Compound, Symmetry, Case, experiment, Method, Remark, Mean atomic volume [Å^3/atom]
Ni3Co3Fe, P6_3/m, (0001)-plane biaxial strain: -3.6%, -, MACE-MPA-0 (machine-learned potential), -, 11
Ga3Sc2, Immm, (100)-plane biaxial strain: +1%, -, PBEsol, -, 19
IrCo3Si8, Cmmm, -, -, r2SCAN, -, 13
In2CuAgNi2, P-6m2, -, -, PBEsol, -, 15
Cr3C2, P4/mbm, -, Cr3C2 (Pnma): volume = 8.98 Å³/atom (diffraction), OFR2, -, 8
CoIr9Ru2, P4/mmm, under 3 GPa pressure, -, r2SCAN, -, 14
Au2TlKI4, I222, (010)-plane biaxial strain: -2.4%, -, HSE06, -, 41
GaSb3S3Te3, Pm, -, -, rev-vdW-DF2, -, 28
InSnS, R-3m, -, -, optPBE-vdW, -, 31
Al2AgNi, Fm-3m, -, -, EAM (force field), -, 16
chalcopyrite ZnSnP2, I-42d, +3% biaxial strain in the (110) plane, -, r2SCAN, -, 24
WAlO4, Cmmm, -, WAlO4 (C2/m): volume = 9.78 Å³/atom (diffraction), PBEsol, -, 10
orthorhombic AgCNS, Pnnm, -, volume = 20.16 Å³/atom (diffraction), r2SCAN, -, 20
MnKFrF5, Pmmm, -, -, PBEsol, -, 20
SnSb3, R-3m, -, -, HSE06, -, 30
Mn2Pd3Fe3, Pmmm, -, -, PET-OMat-S (machine-learned potential), not the ground state, 14